DFT results

Calculations on ordered Cd$_{0.75}$Zn$_{0.25}$Se [P-43m] (at 10 GPa) with DD-r2SCANH yield a calculated minimum direct energy gap of 2.428 eV.

Calculations on Al3P2As [P63mc] (on the lattice of Ga3P2As) with HSE06 yield a calculated minimum direct energy gap of 2.896 eV.

With rev-vdW-DF2, we obtain for galena (lead monosulfide) [Fm-3m] (+1.5% shear deformation between [110] and [001]) a calculated minimum direct energy gap of 0.514 eV. Measurements on unstrained PbS (rocksalt, Fm-3m) find a smallest direct gap of 0.41 eV (300 K).

With HSE06, we obtain for KNa$_2$BiBr$_6$ [R3] a calculated minimum direct energy gap of 4.583 eV.

Calculations on Ga$_2$AlN$_3$ [I-4m2] with evGW@r2SCAN yield a calculated minimum direct energy gap of 4.404 eV. Experiment gives Ga2AlN3 (alloy, P63mc) a band gap of 4.09 eV (film, photoluminescence peak).

Calculations on ZnSnP2 [P-4m2] (at 8 GPa) with evGW0@r2SCAN yield a calculated minimum direct energy gap of 1.723 eV. Measurements on ZnSnP2 (I-42d) at ambient pressure find a band gap of 1.69 eV (295 K, band-to-band photoluminescence).

With QSGW, we obtain for InAl2As2Sb [P3m1] a calculated minimum direct energy gap of 1.534 eV.

Calculations on Ga2Al2PAs3 [Fmm2] (+1.5% biaxial strain in the (001) plane, other dimensions held) with PBEsol yield a calculated minimum direct energy gap of 1.056 eV.